Simulation summary

With r²SCAN shifted to the HSE06 gap, we obtain for KCa(NH<sub>2</sub>)<sub>3</sub> [P2<sub>1</sub>/c] a direct absorption onset at α = 1 μm⁻¹ of 3.70 eV, a computed absorption edge offset above E<sub>g</sub> of 0.09 eV, a direct absorption onset at α = 10 μm⁻¹ of 5.85 eV, a direct contribution to the absorption coefficient at 589 nm of 0.00 per μm and an ideal solar cell efficiency for a 0.5 μm thick absorber with direct absorption only of 0.5 %.

Calculations on ZrAuGaSn [Pmmm] with DFT-r2SCAN yield a volume per atom of 19.3 Å^3/atom.

Calculations on SrRuO<sub>3</sub> [R-3c] with DFT-r2SCAN yield a bulk elastic modulus of 190 GPa. As measured, SrRuO3 (Pnma) has a bulk modulus of 171.5 GPa (polycrystal, speeds of sound).

With r²SCAN+U, we obtain for SrCr<sub>10</sub>O<sub>15</sub> [Cmce] an energy above the convex hull of 65 meV per atom and a theoretical density of 5.16 g/cm^3.